Simulation summary

DFT-LDA predicts that Al5GaP5As (space group Pmm2, orthorhombic) has a harmonic average of the effective mass of holes over crystal directions of 0.316 mₑ.
SevenNet-0 (machine-learned potential) predicts that CrAg2 (space group Cmcm, orthorhombic) (remark: not the ground state; without LO-TO splitting) has a highest phonon wavenumber at q = 0 (without LO–TO splitting) of 186 cm⁻¹.
r²SCAN predicts that Pr2MnIr2 (space group C2/m) has a total magnetic moment per atom of 0.9 μB/atom.
r2SCAN-L predicts that Hg4SiGe3 (space group R3m) (remark: doubtful: it includes the strain energy of another functional's geometry) has an enthalpy of formation of 0.3 eV per atom.
r2SCAN+D3(BJ) gives C12H8N2S4 (space group P-1) a polycrystalline shear modulus in the Voigt-Reuss-Hill approximation of 7.87 GPa, a Young's modulus (Voigt–Reuss–Hill average) of 20.35 GPa and a Poisson's ratio ν_H in the Hill approximation of 0.293.
HSE gives ZrPo (space group P63/mmc) (+1% uniaxial strain along [1-100]) a calculated band gap of 0.0 eV.
GGA-PBEsol predicts that CaAuBi (space group P63/mmc, hexagonal) has an atomic volume of 26 Å^3/atom. Experimentally, CaAuBi (F-43m) has a volume of 26.80 Å³/atom (diffraction).
PET-OMat-S (machine-learned potential) predicts that BaCu4P2 (space group R-3m, rhombohedral) ((0001) biaxial strain, ε = -1%) has an atomic volume of 17 Å^3/atom.
MS-B86bl gives CoNi2In (space group P4/mmm, tetragonal) a DOS within ~0.2 eV of E_F of 0.808 states/eV per atom, a ⟨v_F⟩ of 3.427 10⁵ m/s, a spin polarization near the Fermi level of -43.09 % and a maximum spin magnetic moment on a single atom of 1.995 Bohr magnetons.
TASK predicts that SbCl5 (antimony(V) chloride) (space group P63/mmc, hexagonal) (under 1.5 GPa pressure) has a calculated lowest direct band-gap energy E_dir of 2.590 eV.
PBE0 predicts that MnNiV2O7 (space group C2, monoclinic) (uniaxial strain ε = -4.5% along [001]) (remark: not the ground state) has a maximum spin magnetic moment on a single atom of 4.530 Bohr magnetons.
BLYP predicts that Mo3Pt3Co2 (space group Pmm2, orthorhombic) (+3% [001]/[100] shear strain) has a DOS within ~0.2 eV of E_F of 1.000 states/eV per atom, a spin polarization near the Fermi level of -20.17 % and a maximum spin magnetic moment on a single atom of 1.354 Bohr magnetons.